DFT results

Crystal & Symmetry & Theory & Result & measured \\
\hline
monoclinic Y$_4$SrSi$_3$O$_{13}$ & P2$_1$/m, no. 11 & r2SCAN meta-GGA & magnetic moment 0.00 Bohr magnetons per atom & - \\
YRhMoO6 & P21/c & r2SCAN meta-GGA & enthalpy of formation -2.32 eV per atom & - \\
Pb2O3 & R3c & HSE06 hybrid DFT & mean atomic volume 15.2 Å³/atom & Pb2O3 (P21/c): volume = 15.28 Å³/atom (diffraction) \\
monoclinic NbLi$_2$NaSi$_4$O$_{12}$ & P2/c, no. 13 & r2SCAN meta-GGA & equilibrium crystal shape (ECS) flatness 1.53; Wulff area ratio A$_{hkl}$/A$_{total}$ for the dominant form 42 %; Wulff-averaged surface energy 0.85 J/m2; energy of formation of a 5 nm nanocrystal -2.739 eV per atom & - \\
Sc4HC2SbO & P63mc & r2SCAN meta-GGA & crystal density 4.40 g/cm³; E$_{compound}$ − E$_{competing}$ phases 130 meV atom⁻¹; atomization energy per atom 5.62 eV per atom; density of states at the Fermi energy 0.32 per eV per atom & - \\
monoclinic Al$_4$CO$_4$ & Cc, no. 9 & HSE06 hybrid DFT & calculated energy gap 4.97 eV & - \\
trigonal hafnium tin sulfide (HfSn$_2$S$_6$) & P$\bar{3}$1m, no. 162 & r2SCAN+rVV10 & crystal density 4.84 g/cm³; E$_{compound}$ − E$_{competing}$ phases 68 meV atom⁻¹; atomization energy per atom 4.45 eV per atom & - \\
Ag3S2O7 & P-1 & r2SCAN meta-GGA & bulk modulus B 24 GPa & - \\